Computed values

Within HSE06, monoclinic LiFeMoO₄Cl (P2₁/m) is found to have a largest atomic moment of 3.39 μB, a magnetisation of 0.00 T and a lead of parallel spins over the best other order of -23 meV per magnetic atom. rhombohedral NaMgAlIrO₆ (R3) was studied in r2SCAN+rVV10 (remark: the magnetic order is undecided), where its largest atomic moment equals 1.08 μB and its magnetisation equals 0.00 T. Within r2SCAN, monoclinic CoTe (C2/m) is found to have a largest atomic moment of 1.66 μB, a magnetisation of 0.00 T and a size of the spin polarisation at Fermi level of 0.00 %. Within HSE06, monoclinic MnGa(AsO₄)₂ (C2) is found to have a largest atomic moment of 3.20 μB, a magnetisation of 0.25 T and a lead of parallel spins over the best other order of 0.0 meV per magnetic atom. Within r2SCAN, trigonal Li₂Fe₃ScTe₆ (P3̄1m) is found to have a largest atomic moment of 3.45 μB, a magnetisation of 0.00 T and a size of the spin polarisation at Fermi level of 2 %. Within r2SCAN, Gd2Zn2O5 (R-3m) is found to have a largest atomic moment of 6.79 μB, a magnetisation of 0.00 T and a lead of parallel spins over the best other order of -6 meV per magnetic atom. tetragonal Y₂Fe₂O₅F₂ (I4₁/amd) was studied in r2SCAN, where its largest atomic moment equals 3.82 μB, its magnetisation equals 0.00 T and its lead of parallel spins over the best other order equals -197 meV per magnetic atom. Within r2SCAN, rhombohedral Fe₅ZrO₈ (R3m) is found to have a largest atomic moment of 3.53 μB, a magnetisation of 0.90 T and a lead of parallel spins over the best other order of -113 meV per magnetic atom. La2Ru2RhGe (C2/m) was studied in r2SCAN (remark: the magnetic order is undecided), where its largest atomic moment equals 0.13 μB, its magnetisation equals 0.03 T, its size of the spin polarisation at Fermi level equals 4 % and its lead of parallel spins over the best other order equals 2 meV per magnetic atom. Within r2SCAN+U, monoclinic CuFeSc₂O₆ (C2/m) is found to have a largest atomic moment of 3.86 μB, a magnetisation of 0.00 T and a lead of parallel spins over the best other order of -82 meV per magnetic atom. Within r2SCAN+rVV10, Zn2CrS4 (Cm) (remark: the magnetic order is undecided) is found to have a largest atomic moment of 2.54 μB, a magnetisation of 0.20 T, a size of the spin polarisation at Fermi level of 59 % and a lead of parallel spins over the best other order of 0.0 meV per magnetic atom. triclinic Au₂ScRuO₆ (P1̄) was studied in r2SCAN, where its largest atomic moment equals 1.38 μB, its magnetisation equals 0.01 T, its size of the spin polarisation at Fermi level equals 24 % and its lead of parallel spins over the best other order equals -35 meV per magnetic atom. Within r2SCAN+U, tetragonal Sr₂Ti₂AsF₅ (P4/nmm) is found to have a largest atomic moment of 1.44 μB, a magnetisation of 0.00 T and a size of the spin polarisation at Fermi level of 0.00 %. Within r2SCAN, monoclinic CaTi₂VN₄ (P2/c) is found to have a largest atomic moment of 1.42 μB, a magnetisation of 0.00 T, a size of the spin polarisation at Fermi level of 0.00 % and a lead of parallel spins over the best other order of -223 meV per magnetic atom. Within BEEF-vdW, tetragonal Cr₃CoGa₂ (P4/mmm) is found to have a largest atomic moment of 2.05 μB, a magnetisation of 0.38 T and a size of the spin polarisation at Fermi level of 48 %. Within r2SCAN+rVV10, CoPt2Te4 (P-3m1) (remark: the magnetic order is undecided) is found to have a largest atomic moment of 2.21 μB, a magnetisation of 0.12 T, a size of the spin polarisation at Fermi level of 11 % and a lead of parallel spins over the best other order of 1 meV per magnetic atom. trigonal CuCoSc₂O₅ (P3m1) was studied in r2SCAN+U (remark: the magnetic order is undecided), where its largest atomic moment equals 1.73 μB and its magnetisation equals 0.00 T. Within r2SCAN+U, tetragonal LiMnO₂ (I4₁/a) is found to have a largest atomic moment of 3.31 μB, a magnetisation of 0.00 T and a lead of parallel spins over the best other order of -24 meV per magnetic atom. Measurements on LiMnO2 (Pmmn) find an ordered moment of 3.69 μB (for Mn, 11 K, neutron powder diffraction). monoclinic Ca₅CAs₂ (P2₁/m) was studied in r2SCAN (remark: the magnetic order is undecided), where its largest atomic moment equals 0.10 μB, its magnetisation equals 0.00 T and its size of the spin polarisation at Fermi level equals 31 %. orthorhombic Fe₂ZrS₇ (Amm2) was studied in r2SCAN+rVV10, where its largest atomic moment equals 3.31 μB, its magnetisation equals 0.00 T and its lead of parallel spins over the best other order equals -350 meV per magnetic atom. triclinic Fe₂HfSe₄ (P1̄) was studied in r2SCAN+rVV10, where its largest atomic moment equals 3.20 μB, its magnetisation equals 0.02 T and its lead of parallel spins over the best other order equals -254 meV per magnetic atom. Within r2SCAN+U, tetragonal NiMoO₄ (P4̄2₁m) (remark: the magnetic order is undecided) is found to have a largest atomic moment of 1.66 μB, a magnetisation of 0.36 T and a lead of parallel spins over the best other order of 0.4 meV per magnetic atom. Measurements on NiMoO4 (C2/m) find an ordered moment of 1.62 μB (for Ni, 1.5 K, neutron powder diffraction). Sc4ZrN2 (P63/mmc) was studied in r2SCAN, where its largest atomic moment equals 0.15 μB, its magnetisation equals 0.00 T, its size of the spin polarisation at Fermi level equals 0.00 % and its lead of parallel spins over the best other order equals -25 meV per magnetic atom. orthorhombic MnGaO₃ (Pnma) was studied in r2SCAN (remark: the magnetic order is undecided), where its largest atomic moment equals 3.37 μB, its magnetisation equals 0.90 T and its lead of parallel spins over the best other order equals 0.0 meV per magnetic atom. Within r2SCAN+U, monoclinic BaCoInO₄ (P2₁) is found to have a largest atomic moment of 2.85 μB, a magnetisation of 0.00 T and a lead of parallel spins over the best other order of -164 meV per magnetic atom. Within r2SCAN+rVV10, tetragonal LaCr₂As₂ (I4/mmm) is found to have a largest atomic moment of 3.16 μB, a magnetisation of 0.00 T, a size of the spin polarisation at Fermi level of 0.00 % and a lead of parallel spins over the best other order of -352.8 meV per magnetic atom. Within r2SCAN, orthorhombic NaTiHg (Cmcm) (remark: the magnetic order is undecided) is found to have a largest atomic moment of 1.15 μB, a magnetisation of 0.00 T, a size of the spin polarisation at Fermi level of 0.00 % and a lead of parallel spins over the best other order of -4 meV per magnetic atom. rhombohedral KBa₃Sr₄Ta₂V₆O₂₄ (R3̄m) was studied in r2SCAN, where its largest atomic moment equals 0.96 μB, its magnetisation equals 0.17 T, its size of the spin polarisation at Fermi level equals 100 % and its lead of parallel spins over the best other order equals 21.9 meV per magnetic atom. orthorhombic GaMo₃N₅ (Pna2₁) was studied in r2SCAN+rVV10, where its largest atomic moment equals 0.78 μB, its magnetisation equals 0.00 T, its size of the spin polarisation at Fermi level equals 0.00 % and its lead of parallel spins over the best other order equals -77 meV per magnetic atom. RhPdCu2 (Fm-3m) was studied in r2SCAN, where its largest atomic moment equals 0.80 μB, its magnetisation equals 0.28 T, its size of the spin polarisation at Fermi level equals 81 % and its lead of parallel spins over the best other order equals 68 meV per magnetic atom. Within PBEsol, Ni4Pd4Cu (I4/mmm) (remark: the magnetic order is undecided) is found to have a largest atomic moment of 0.80 μB, a magnetisation of 0.38 T, a size of the spin polarisation at Fermi level of 64 % and a lead of parallel spins over the best other order of 0.0 meV per magnetic atom. Within r2SCAN, cubic Co₁₂Ni₁₀PtB₆ (Fm3̄m) is found to have a largest atomic moment of 1.70 μB, a magnetisation of 0.92 T, a size of the spin polarisation at Fermi level of 66 % and a lead of parallel spins over the best other order of 74 meV per magnetic atom.